* wurtzite MgTe (space group P63mc): LDA electron band mass 0.16 m₀
* BiSbSe$_{3}$ (space group Cc), +1% biaxial strain in the (100) plane: PBE computed electronic band gap 0.69 eV
* TiSSe (space group P3m1): PBE+D3(BJ) lowest zone-center optical phonon frequency (negative if imaginary) 133.9 cm^-1
* Sn$_{3}$P$_{4}$ (space group P6$_{3}$/m): LDA formation enthalpy 0.29 eV/atom
* Mn2PtGa (space group Pmmm), +1% uniaxial strain along [010]: MACE-MPA-0 (machine-learned potential) volume per atom 14.3 Å^3/atom
* Mg$_{2}$CdWTe$_{6}$ (space group Fm$\bar{3}$m): PET-OMAD-S (machine-learned potential) (remark: without LO-TO splitting) highest optical phonon frequency at Γ 206 cm^-1
* Al$_{2}$NP (space group P3m1): PBE0 computed electronic band gap 0.89 eV
* TiSiO$_{4}$ (space group F$\bar{4}$3m): PBE isotropic shear modulus μ (Hill approximation) 25.36 GPa, Hill-averaged Young's modulus 70.70 GPa, c$_{11}$ 132.4 GPa, c$_{12}$ 100.5 GPa, c$_{44}$ 34.60 GPa
* NbTiS$_{4}$ (space group P$\bar{6}$m2): PBE+D3(BJ) bulk modulus K 54 GPa
* MoMn (space group Cmmm), +1% uniaxial strain along [100], other dimensions held: LDA magnetization M 0.64 Bohr magnetons per atom
* Ga$_{4}$Al$_{4}$P$_{7}$As (space group P3m1), +1% uniaxial strain along [0001], other dimensions held: PBEsol electron band mass 0.31 m₀
* Ga$_{3}$AlAs$_{4}$ (space group P3m1): PBE volume per atom 23.7 Å^3/atom
* pyrophanite (MnTiO3) (space group R-3), +1% uniaxial strain along [0001]: PW91 magnetization M 0.00 Bohr magnetons per atom
* KNbF$_{3}$ (space group Pm$\bar{3}$m), at 12 GPa: r2SCAN computed electronic band gap 0.00 eV
* GeSi$_{5}$N$_{8}$ (space group R$\bar{3}$m), +1.5% biaxial strain in the (0001) plane, other dimensions held: GFN1-xTB (tight binding) strain energy 7.375 meV/atom, ⟨σ$_{∥}$⟩ (tension positive) 8.237 GPa
* WMoSe4, sheet, +1.5% uniaxial strain in its plane, at right angles to a shortest lattice vector: PBE ionization potential (IP) 5.26 eV
* LaYO$_{3}$ (space group P3m1), at 10 GPa: HSE06 computed electronic band gap 5.57 eV
* C, sheet, -1% uniaxial strain in its plane, at right angles to a shortest lattice vector: LCBOP (force field) strain energy 2.610 meV/atom, in-plane uniaxial stress (+ tensile, − compressive) -3.209 N/m
* TlCl (space group Cmcm): LDA volume per atom 27.5 Å^3/atom [experiment: TlCl (Pm-3m): volume 29.68 Å³/atom (diffraction)]
* NbTi2W3N6 (space group P3m1): RPBE electronic DOS in a window of about ±0.4 eV centered on the Fermi energy 0.425 states/eV per atom
* AlSb, on the lattice of GaSb: PBE average nearest-neighbor distance 2.691 Å, mean distance between the aluminum site and the 4 closest atoms 2.691 Å
* CdZn2Se3 (space group P3m1): LDA volume per atom 23.6 Å^3/atom
* TiSiC$_{2}$ (space group P3m1): PBE computed electronic band gap 1.09 eV
* SnPbO$_{3}$ (space group Amm2), -3.6% biaxial strain in the (001) plane: GW (G₀W₀@PBE) computed electronic band gap 3.28 eV [experiment: unstrained SnPbO3 (Fd-3m): band gap 2.8 eV (powder, UV-vis diffuse reflectance)]
* Ga$_{3}$AlSb$_{4}$ (space group R3m): PBE volume per atom 30.1 Å^3/atom
* Al, started as I4/mmm: revPBE+D3(BJ) electronic DOS in a window of about ±0.2 eV centered on the Fermi energy 0.366 states/eV per atom, average band velocity magnitude at E$_{F}$ 14.64 10⁵ m/s, isotropic shear modulus μ (Hill approximation) 46.28 GPa, Hill-averaged Young's modulus 119.2 GPa, c$_{11}$ 145.5 GPa, c$_{12}$ 67.74 GPa [experiment: shear modulus 26 GPa (typical value), Young's modulus 70 GPa (fcc), C11 107 GPa (fcc, single crystal), C12 60.7 GPa (fcc, single crystal)]
* HfSe$_{2}$, sheet: LDA lowest zone-center optical phonon frequency (negative if imaginary) 94.97 cm^-1
* YScN$_{2}$ (space group P$\bar{4}$m2): PBEsol reciprocal of the direction-averaged inverse hole effective mass 1.227 m₀
* WMo$_{3}$S$_{8}$ (space group Pmm2), -1% biaxial strain in the (010) plane: PBE+D3(BJ) computed direct band gap 1.350 eV
* Zr$_{2}$PtNiSn$_{2}$ (space group R3m), -3% uniaxial strain along [1-100]: PBE reciprocal of the direction-averaged inverse hole effective mass 0.557 m₀, strain energy 10.08 meV/atom, uniaxial stress (tension positive) -5.173 GPa
* ZrTiGe$_{2}$ (space group Amm2), -2% biaxial strain in the (001) plane: PET-MAD-S 1.6 (machine-learned potential) volume per atom 17.1 Å^3/atom
* Tl$_{4}$Ga$_{4}$SSe$_{7}$ (space group P3m1): r²SCAN+D3(BJ) formation enthalpy -0.43 eV/atom